DFT results

PET-OMat-S (machine-learned potential) predicts that FeCo2Pd in P-6m2, hexagonal has an elastic constant C44 of 39.62 GPa, a Voigt-Reuss-Hill Poisson ratio ν_VRH of 0.359, a longitudinal wave velocity of the polycrystalline aggregate of 4.880 km/s, a shear sound speed (polycrystalline) of 2.288 km/s and a Debye temperature from elastic constants of 331.9 K. DFT-PBEsol gives Ge3C in P-6m2, hexagonal (remark: doubtful) a near-Fermi-level density of states (DOS, window half-width ≈ 0.2 eV) of 0.258 states/eV per atom. DFT-PBEsol gives GeSc2Se2Te2 in I-4m2 a formation enthalpy of -1.0 eV per atom. HSE03 predicts that BiPS4 in I-4 has a calculated direct gap Eg,dir of 1.706 eV. Stillinger-Weber (force field) predicts that Cd5HgZn2Se8 in P3m1, trigonal (+2% uniaxial strain along [0001]) has a volume of 27 Å³ per atom. hybrid DFT (HSE06) gives Hf2ZrSSe5 in P3m1, trigonal (-1.6% biaxial strain in the (0001) plane) (remark: doubtful: the step to a band edge, which was taken from another method's bands, may not hold here) a calculated direct gap Eg,dir of 1.578 eV. DFT-PBE gives K2BiNbO6 in Fm-3m, cubic a formation enthalpy of -1.7 eV per atom. DFT-PBE gives eta-AuSn4 in Ccce, orthorhombic (-1.2% biaxial strain in the (100) plane) a volume of 26 Å³ per atom. As measured, unstrained AuSn4 (Aea2) has a volume of 24.84 Å³/atom (diffraction). PET-OMat-S (machine-learned potential) predicts that BaSr2Sn3O9 in P-3m1, trigonal has a volume of 14 Å³ per atom. rev-vdW-DF2 gives 1T-cobalt ditelluride a near-Fermi-level density of states (DOS, window half-width ≈ 0.2 eV) of 0.500 states/eV per atom, an avg. Fermi velocity vF of 5.727 10⁵ m/s, an orientationally averaged unscreened plasma frequency of 4.570 eV, a ħω_p,ab of 5.055 eV, a c-axis Drude plasma frequency of 3.398 eV and a directionally averaged resistivity–mean free path product of 14.65 10⁻¹⁶ Ω m². HSE06@PBE predicts that InGaAl2O6 in R3, rhombohedral has a calculated electronic band gap of 5.0 eV. PBE+D3(BJ) predicts that Al4TeSe2S in P3m1, trigonal (+1.5% biaxial strain in the (0001) plane) (remark: without LO-TO splitting) has a highest optical phonon frequency at Γ of 454 cm-1. DFT (r2SCAN) predicts that Hf3C2 in P63/mmc, hexagonal has a near-Fermi-level density of states (DOS, window half-width ≈ 0.2 eV) of 0.238 states/eV per atom. DFT-PBE predicts that B2AlP3 in P3m1, trigonal (remark: doubtful: it includes the strain energy of another functional's geometry) has a formation enthalpy of -0.3 eV per atom. DFT-PBEsol predicts that Ba2ZrSnO6 in P4/mmm, tetragonal (+2.4% biaxial strain in the (001) plane, other dimensions held) has an average electron effective mass of 0.30 m₀. DFT (r2SCAN) gives Ba4PbTi5O15 in P4/mmm (-1.5% uniaxial strain along [110], other dimensions held) an average electron effective mass of 0.66 m₀.